Computed values

1. Mn2Fe3Ga3 [Cm, No. 8]: r²SCAN net magnetization 0.0 μ_B/atom
2. CuSiO3 [Pmma, No. 51]: r²SCAN+U+rVV10 (remark: with a gain too small to trust) modulation period of the spiral spin structure 16 Å, angle away from parallel or antiparallel alignment for the spiral's nearest rotating spins 64 deg, spin rotation per unit length along the spiral propagation direction 227 ° per nm
3. Mg2Ge [P63/mmc]: r²SCAN ρ_calc 3.50 g/cc, energy relative to competing phases 215 meV per atom, cohesive energy per atom 2.57 eV per atom, DOS at the Fermi level 0.26 per eV per atom [expt.: Mg2Ge (antifluorite, Fm-3m): density = 3.08 g/cm³]
4. ordered ZnSnAs0.5P1.5 [C2, No. 5], (0 1 0) slab: r²SCAN surface energy γ 0.9 J m⁻²
5. CaIrO3 [Cmcm, No. 63]: HSE06 calculated direct band gap 1.51 eV, ρ_calc 8.27 g/cc, energy relative to competing phases -17 meV per atom
6. CaCu2S2 [P-3m1], temperature: 300: Boltzmann equation in PET-MAD, on a structure that the potential relaxed and DFT didn't mean relative phonon linewidth at 300 K (BTE, machine-learning potential) 8.90 %
7. IrB3 [P63/mmc, No. 194], (10-12) slab: r²SCAN work function 4.8 eV
8. Hf6CoGa2 [P-62m]: r²SCAN V/N 19 Å^3/atom
9. MnFeSn4 [I422, No. 97], (1 1 2) slab: r²SCAN work function 4.2 eV
10. Ga2AlAsS3 [Cm, No. 8]: r²SCAN+rVV10 shear modulus of elasticity 29 GPa, E 73 GPa
11. YMnAl [Imma], (110) surface: r²SCAN work function 3.5 eV
12. Ta8CN7 [Fm-3m, No. 225]: r²SCAN shear modulus of elasticity 135 GPa, E 357 GPa
13. P4S10 [P-1, No. 2], (1 1 0) slab: r²SCAN+D4 surface energy γ 0.1 J m⁻²
14. Nb5N6 [P63/mcm, No. 193]: r²SCAN E_f -1.3 eV per atom
15. defect chalcopyrite ZnGa2Te4 [I-4, No. 82]: r²SCAN shear modulus of elasticity 22 GPa, E 55 GPa
16. VFeCo4Ga2 [R-3m, No. 166]: r²SCAN calculated band gap 0.0 eV
17. BaV10O15 [Cmce, No. 64]: r²SCAN+U V/N 11 Å^3/atom [expt.: volume = 10.47 Å³/atom (diffraction)]
18. Mn3Ni5 [Cmmm, No. 65]: r²SCAN+rVV10 E_f -0.2 eV per atom
19. La2CuAu2 [C2/m]: HSE06 calculated band gap 0.0 eV
20. Cu2HgSiTeS3 [Cm, No. 8], (1 1 -1) slab: r²SCAN (remark: may be polar) surface energy γ 0.4 J m⁻²
21. ZrAs2 [Pnma, No. 62], start: r²SCAN: G0W0's levels and their symmetry (from r²SCAN, with HSE06's spin-orbit coupling) class margin from G₀W₀ quasiparticle energies 0.20 eV
22. A-site-ordered perovskite YCu3Mn4O12 [Im-3, No. 204], double counting: fixed, bands: pbesol, kelvin: 600: PBEsol+DMFT at 600 K with a fixed double counting, paramagnetic Eg (DMFT, paramagnetic) 0.0 eV, maximum single-axis long-lived local moment of the paramagnetic phase from DMFT 3.00 Bohr magnetons, largest unscreened (instantaneous) local moment along one axis within DMFT 3.25 Bohr magnetons
23. Ag3Ni3TeO8 [C2/m]: r²SCAN bulk modulus K 116 GPa
24. Sr2MgTeO6 [C2/m]: HSE06 calculated band gap 4.7 eV
25. CaGe(BO3)2 [R-3, No. 148]: r²SCAN V/N 10 Å^3/atom
26. Bi3InSe6 [Pm, No. 6]: HSE06 calculated direct band gap 1.31 eV
27. SrNiPdBi2 [P21/m, No. 11]: r²SCAN ρ_calc 9.33 g/cc, energy relative to competing phases 45 meV per atom, cohesive energy per atom 3.51 eV per atom, DOS at the Fermi level 0.48 per eV per atom
28. FeBe3 [Pm-3m, No. 221]: r²SCAN net magnetization 0.4 μ_B/atom
29. Ta4Nb4Ru [I4/mmm, No. 139]: r²SCAN bulk modulus K 204 GPa
30. Mg3MnTe4 [P-4m2, No. 115]: r²SCAN bulk modulus K 38 GPa
31. Cu3PS4 [Pmn21, No. 31]: r²SCAN E_f -0.4 eV per atom
32. CdCr2Se3S [Imm2]: HSE06 calculated band gap 1.3 eV